Simulation summary

We ran r2SCAN on Au2HgSnTe4 (I-42m) and found that its density of states within about 0.2 eV of the Fermi level is 0.100 states/eV per atom.

We ran HSE06 on Be2Cd2HgTe5 (R3m) (remark: without LO-TO splitting) and found that its highest zone-center phonon frequency is 477 cm⁻¹.

When CaO is calculated with GW (G₀W₀@PBE), the calculated band gap is 5.80 eV. Experimentally, it has a band gap of 7.0 eV.

We ran PBEsol on BaGeIn4Si2 (P4/mmm) and found that its elastic constant C33 is 72.01 GPa, its elastic constant C44 is 3.36 GPa and its Poisson's ratio (Hill average) is 0.422.

We ran PBEsol on InGa4AlSb6 (P3m1) (-4.5% uniaxial strain along [11-20], other dimensions held) (remark: without LO-TO splitting) and found that its highest zone-center phonon frequency is 332 cm⁻¹.

When TiMnIrSn (F-43m) is calculated with HSE06, the volume is 14.8 Å³ per atom.

When SnWS4 (P2/m) is calculated with rVV10, the bulk modulus is 40 GPa.

When Mo3Bi (Pm-3n) is calculated with r2SCAN, the bulk modulus is 211 GPa.

When TiPdS2 (P-6m2) is calculated with AM05, the volume is 17.3 Å³ per atom.

When SiSn (F-43m) is calculated with RPA@r2SCAN, the energy of mixing from Si and Sn in the Fd-3m structure is 142.6 meV/atom.

When Cu2MgIn2Se5 (Cm) is calculated with r2SCAN, the mean distance from the Mg site to its 4 nearest neighbours is 2.573 Å.

We ran TM on La2MgCd (P4/mmm) and found that its formation energy is -0.21 eV per atom.

We ran optB88-vdW on Al3Cu3Ni2 (P-62m) and found that its volume is 12.7 Å³ per atom.

We ran SCAN on wurtzite CdO (remark: doubtful: the gap is so narrow that the bands may be crossed or inverted) and found that its calculated band gap is 0.06 eV. In experiments on CdO (Fm-3m), the optical gap is 2.3 eV.

When LiNSSr2 (P4/mmm) is calculated with PBEsol, the lowest optical phonon at the zone centre (negative if imaginary) is 22.28 cm⁻¹.

When Pb3CdS4 (R-3m) is calculated with PET-MAD-S 1.6 (machine-learned potential), the elastic constant C44 is 32.02 GPa, the Poisson's ratio (Hill average) is 0.333, the longitudinal speed of sound in a polycrystal is 3.567 km/s, the transverse speed of sound in a polycrystal is 1.784 km/s and the elastic Debye temperature is 203.8 K.

When Cs2KRbCa4Sb4 (I4mm) is calculated with r2SCAN, the density is 3.414 g/cm³, the mean distance to the nearest neighbour is 3.386 Å, the lattice constant a is 7.654 Å, the lattice constant c is 17.23 Å, the mean distance from Rb to its 14 nearest neighbours is 4.255 Å and the mean distance from K to its 14 nearest neighbours is 4.240 Å.

We ran PBEsol on Pt2Si (I4/mmm) (applied [110]–[001] shear of +1.8%) and found that its lowest optical phonon at the zone centre (negative if imaginary) is 136.6 cm⁻¹.

We ran PBEsol on BIrNi2Zn (P4/mmm) and found that its lowest optical phonon at the zone centre (negative if imaginary) is 81.21 cm⁻¹.

When Cd7Se5Te2 (R3m) is calculated with HSEsol, the calculated band gap is 0.79 eV.

We ran r2SCAN on Al3PSb2 (P3m1) (+1.6% uniaxial strain along [0001], other dimensions held) and found that its energy relative to the unstrained cell is 2.730 meV/atom and its uniaxial stress, positive in tension is 2.053 GPa.

When stannite-type Cu2GeSe4Zn ((001)-plane biaxial strain: +2%) is calculated with HISS, the calculated smallest direct gap is 1.333 eV, the energy relative to the unstrained cell is 4.654 meV/atom and the mean in-plane stress, positive in tension is 1.687 GPa. As measured, unstrained Cu2GeSe4Zn (I-4) has a band gap of 1.38 eV (powder, diffuse reflectance).

When AuSi2SrZn (I-4m2) is calculated with SevenNet-l3i5 (machine-learned potential) (remark: without LO-TO splitting), the highest zone-center phonon frequency is 335 cm⁻¹.

When LuScGe2 (Amm2) is calculated with AM05, the formation energy is -0.87 eV per atom.

When NiPt7 (Fm-3m) is calculated with r2SCAN+rVV10, the density of states within about 0.2 eV of the Fermi level is 1.389 states/eV per atom, the spin polarisation near the Fermi level is -31.14 % and the largest spin moment on one atom is 1.128 μB.

When Ge2LaPtSn (I4mm) is calculated with OFR2, the density of states within about 0.2 eV of the Fermi level is 0.285 states/eV per atom.

We ran r2SCAN on LaLuCu2O2Te2 (P4mm) (remark: without LO-TO splitting) and found that its highest zone-center phonon frequency is 455 cm⁻¹.

We ran DD-PBE0 on Al2SeS (P3m1) and found that its calculated band gap is 2.52 eV.

When Ag2AuCa3Pt3Sr3 (C2) is calculated with PBEsol, the calculated band gap is 0.00 eV.

We ran HSE06 on AlZr2 (I4/mcm) and found that its density of states within about 0.2 eV of the Fermi level is 0.823 states/eV per atom.

When GePt (P2_13) is calculated with HSE06, the calculated band gap is 0.00 eV. Experimentally, GePt (phase not stated) has a band gap of 0 eV (a metal, no gap).

When As2Nb5P4Ta (Imm2) ((001)-plane biaxial strain: -3%) is calculated with r2SCAN+SOC, the energy relative to the unstrained cell is 34.74 meV/atom and the mean in-plane stress, positive in tension is -11.23 GPa.